Computed values

Ge2SSe [Pmn21], +0.8% biaxial strain in the (010) plane by r2SCAN+rVV10 -> computed minimum direct band gap 1.374 eV; vs experimental value: unstrained Ge2SSe (alloy, Pnma): smallest direct gap = 1.38 eV (polarised absorption and photoreflectance)
rhombohedral Ba1 Ge7 P12 [R-3, #148], (0001) plane strained biaxially by +2% by RS-DDH -> computed minimum direct band gap 1.552 eV
trigonal Al1 As1 Cs1 H1 [P3m1, #156] by GW (G0W0 from PBE) -> computed minimum direct band gap 2.718 eV
triclinic C₆H₁₆O₄P₂ [P-1, #2], at 8 GPa by HSE06+D3 -> computed minimum direct band gap 5.351 eV
cubic Ba6 O8 Zr1 [Fm-3m, #225] by evGW@r2SCAN -> computed minimum direct band gap 4.274 eV
monoclinic C₆H₈N₈O₈ [C2/m, #12], at 3 GPa by HSE06+D3(BJ) -> computed minimum direct band gap 1.960 eV
chalcopyrite AgGaS2 [I-42d] by WC -> computed minimum direct band gap 0.975 eV; vs experimental value: band gap = 2.6 eV
monoclinic S8 Se2 Sn4 Ti1 [C2/m, #12] by HSE06+D3(BJ) -> computed minimum direct band gap 1.474 eV